Task: estimate the HSE06 result for Sr₂AgAuBi₂ (space group P4̄m2).
Answer: theoretical band gap 0.00 eV

Q: What does r2SCAN0 give for Sc₂Hf₂O₇ (space group Fd3̄m)?
A: The theoretical band gap is 4.93 eV.

Task: estimate the MACE-MPA-0 (machine-learned potential) result for BaCa₂Ag₃O₆ (space group C2/m).
Answer: volume 15.2 Å³ per atom

Q: What does r2SCAN give for ZrNb₂VN₄ (space group P2/m) (non-spin-polarized)?
A: The density of states within about 0.4 eV of the Fermi level is 0.574 states/eV per atom and the energy relative to the ferromagnetic start is 460.4 meV per V atom.

Task: estimate the LDA+U result for Sr₂CrNbO₆ (space group C2/m) (ferromagnetic).
Answer: largest spin moment on one atom 2.695 μB

Q: What does r2SCAN give for PbPtO₃ (space group Cmcm)?
A: The volume is 13.1 Å³ per atom.

Q: What does PBEsol give for Tl₂Li₂SeTe (space group P4mm)?
A: The electron effective mass is 0.22 electron masses.

Task: estimate the PET-OMAD-S (machine-learned potential) result for La2CuSi2 (space group C2/m).
Answer: shear modulus (Hill average) 52.51 GPa, Young's modulus (Hill average) 127.5 GPa, Poisson's ratio (Hill average) 0.214, longitudinal speed of sound in a polycrystal 4.866 km/s, transverse speed of sound in a polycrystal 2.934 km/s and elastic Debye temperature 346.6 K

Q: What does r2SCAN+D3(BJ) give for C₇H₄Br₂O (space group P2₁/m)?
A: The formation energy is -0.09 eV per atom.

Task: estimate the HSE06+D3(BJ) result for B1 ZnSe.
Answer: density of states within about 0.2 eV of the Fermi level 0.152 states/eV per atom and mean Fermi velocity 3.894 10⁵ m/s

Task: estimate the r2SCAN result for SrZn₅P₄ (space group P3̄m1).
Answer: volume 18.5 Å³ per atom

Task: estimate the PBEsol result for YPb₂ (space group Cmcm).
Answer: volume 27.5 Å³ per atom
Experiment gives it a volume of 27.77 Å³/atom (diffraction).

Task: estimate the rMS-RPBEl result for FeN (space group I4/mmm).
Answer: density of states within about 0.4 eV of the Fermi level 0.888 states/eV per atom and largest spin moment on one atom 2.193 μB

Q: What does PBEsol give for Mg₄Zn₃CdS₈ (space group C2)?
A: The electron effective mass is 0.21 electron masses.

Q: What does PBEsol give for LiNiGa₆ (space group P4/mmm)?
A: The density of states within about 0.2 eV of the Fermi level is 0.314 states/eV per atom.

Task: estimate the r2SCAN result for FeCo₅Al₄ (space group P4/mmm) (P = 5 GPa).
Answer: reflectance at 589 nm 51.94 %, refractive index at 589 nm 3.382, extinction coefficient at 589 nm 2.991, refractive index at 193 nm 2.093 and extinction coefficient at 193 nm 1.876